Calculated properties

Q: What does WC give for ZnO (+2.4% isotropic strain within the (0001) plane)?
A: The average electron effective mass is 0.13 m0.
Experimentally, unstrained ZnO (wurtzite, P63mc) has an electron mass of 0.27 m_e.

Task: estimate the DFT (PBEsol) result for TiS in P4/nmm, tetragonal.
Answer: C13 76.99 GPa, C33 94.73 GPa, C44 38.33 GPa, free-carrier plasma energy averaged over all directions 5.232 eV, ħω_p,ab 6.245 eV and intraband plasma frequency ω_p (E ∥ c) 2.031 eV

Task: estimate the DFT (PBE) result for B2 RhAl.
Answer: V/N 14 Å³ per atom

Q: What does DFT-LDA give for GaBP2 in P3m1, trigonal (+1.2% isotropic strain within the (0001) plane)?
A: The elastic strain energy is 3.461 meV/atom and the mean biaxial stress (tension positive) is 3.005 GPa.

Q: What does PW91 give for Ag3Pb in Pm-3m, cubic (remark: doubtful: it includes the strain energy of another functional's geometry)?
A: The mixing energy relative to Pb and Ag in the Fm-3m structure is 96.99 meV/atom.

Task: estimate the r2SCAN meta-GGA result for NiAs-type ScTe in P63/mmc (-1.2% uniaxial strain along [0001]) (remark: without LO-TO splitting).
Answer: highest Γ-point phonon frequency 208 1/cm

Q: What does DFT (PBE) give for TaP in P6_3/mmc, hexagonal (remark: doubtful)?
A: The mean carrier speed at the Fermi energy is 3.740 10⁵ m/s.

Task: estimate the PET-OMat-S (machine-learned potential) result for GaAs (-1.5% isotropic strain within the (111) plane).
Answer: V/N 23 Å³ per atom
In the lab, unstrained GaAs (F-43m) shows a volume of 22.59 Å³/atom (diffraction).

Q: What does DFT (PBEsol) give for CdPb3 in Pm-3m, cubic?
A: The theoretical VBM–CBM gap is 0.0 eV.

Task: estimate the r2SCAN meta-GGA result for CaMg2N2 in P-3m1, trigonal.
Answer: average electron effective mass 0.25 m0

Task: estimate the PET-MAD-S 1.6 (machine-learned potential) result for NaCl-type ScS (+2% isotropic strain within the (111) plane).
Answer: elastic strain energy 7.066 meV/atom and mean biaxial stress (tension positive) 3.103 GPa

Task: estimate the DFT (PBEsol) result for InAl2SbAs2 in I-4m2, tetragonal.
Answer: crystallographic density D_x 4.567 g cm⁻³, average distance from each atom to its closest neighbor 2.543 Å, unit-cell parameter a 4.227 Å, c lattice constant 17.93 Å and mean distance d_avg of the 4 nearest atoms from the Sb site 2.640 Å